Q: What does DFT-PBEsol give for TlSe-type TlInS2 (I4/mcm)?
A: The volume is 24.8 Å³/atom.
In experiments on TlInS2 (P63/mmc), the volume is 23.43 Å³/atom (diffraction).